Calculated properties

formula	space group	system	functional	result	measured
Ge2Si3	Cm	-1% biaxial strain in the (010) plane	DFT-PBEsol	lattice parameter along the a axis 12.85 Å; lattice parameter b 3.936 Å; c lattice constant 9.487 Å; crystallographic density D_x 3.655 g cm⁻³; ⟨d_NN⟩ 2.360 Å; min. Si–1NN distance 2.332 Å	-
monoclinic Al1 Ga2 O12 P3	C2	uniaxial strain ∥ [010]: +1%	DFT-PBE	lattice parameter along the a axis 8.702 Å; lattice parameter b 5.073 Å; c lattice constant 11.19 Å; crystallographic density D_x 3.036 g cm⁻³; ⟨d_NN⟩ 1.588 Å; min. P–1NN distance 1.538 Å	-
Li2TiSiO5	P4/nmm	-	DFT-PBEsol	lattice parameter along the a axis 6.434 Å; c lattice constant 4.388 Å; crystallographic density D_x 3.105 g cm⁻³; ⟨d_NN⟩ 1.745 Å; min. Si–1NN distance 1.638 Å; first-shell Si bond distance (max.) 1.638 Å	a = 6.438, c = 4.4 Å (X-ray powder diffraction)
rhombohedral Mo4 W3	R3m	uniaxial strain ∥ [0001]: +1.5%	DFT-PBEsol	lattice parameter along the a axis 4.420 Å; c lattice constant 19.35 Å; crystallographic density D_x 14.23 g cm⁻³; ⟨d_NN⟩ 2.713 Å; min. W–1NN distance 2.712 Å; first-shell W bond distance (max.) 2.765 Å	-
monoclinic Lu1 Sc1 Se7 Si2	C2	at 8 GPa	DFT-r2SCAN	lattice parameter along the a axis 8.594 Å; lattice parameter b 10.42 Å; c lattice constant 5.775 Å; crystallographic density D_x 5.413 g cm⁻³; ⟨d_NN⟩ 2.297 Å; mean radius of the first coordination shell around the selenium site 2.232 Å	-
rhombohedral ordered MnSe0.5Te0.5	R3m	FM state	DFT-PBEsol	lattice parameter along the a axis 4.224 Å; c lattice constant 20.98 Å; crystallographic density D_x 4.862 g cm⁻³; ⟨d_NN⟩ 2.547 Å	-
cubic In2 Li1 Ru1	Fm-3m	-	DFT-PBEsol	lattice parameter along the a axis 6.426 Å; crystallographic density D_x 8.450 g cm⁻³; ⟨d_NN⟩ 2.783 Å; min. Li–1NN distance 2.783 Å; first-shell Li bond distance (max.) 2.783 Å	a = 6.439 Å (diffraction)
monoclinic Hf3 O8 Si1	C2/m	(010) in-plane biaxial strain of -1%	DFT-PBE	lattice parameter along the a axis 9.192 Å; lattice parameter b 6.267 Å; c lattice constant 4.697 Å; crystallographic density D_x 8.488 g cm⁻³; ⟨d_NN⟩ 1.918 Å; min. O–1NN distance 1.826 Å	-
Pb5STe4	I4/mmm	at 0.5 GPa	DFT-PBE	lattice parameter along the a axis 4.564 Å; c lattice constant 32.14 Å; crystallographic density D_x 7.830 g cm⁻³; ⟨d_NN⟩ 3.144 Å; min. S–1NN distance 2.971 Å; first-shell S bond distance (max.) 3.228 Å	-
monoclinic ordered Ta0.25Nb0.75P	C2	uniaxial strain ∥ [100]: +1%	DFT-PBEsol	lattice parameter along the a axis 4.739 Å; lattice parameter b 11.22 Å; c lattice constant 4.693 Å; crystallographic density D_x 7.767 g cm⁻³; ⟨d_NN⟩ 2.516 Å; min. P–1NN distance 2.515 Å	-
rhombohedral ordered Sc0.5In0.5N	R-3m	(0001) in-plane biaxial strain of +0.75%	DFT-PBEsol	lattice parameter along the a axis 3.276 Å; c lattice constant 15.50 Å; crystallographic density D_x 6.492 g cm⁻³; ⟨d_NN⟩ 2.272 Å; min. Sc–1NN distance 2.253 Å; first-shell Sc bond distance (max.) 2.253 Å	-
Mo4S5Se3	P3m1	-	PBE+D3(BJ)	lattice parameter along the a axis 3.195 Å; c lattice constant 24.66 Å; crystallographic density D_x 5.948 g cm⁻³; ⟨d_NN⟩ 2.443 Å; min. Mo–1NN distance 2.401 Å; first-shell Mo bond distance (max.) 2.519 Å	-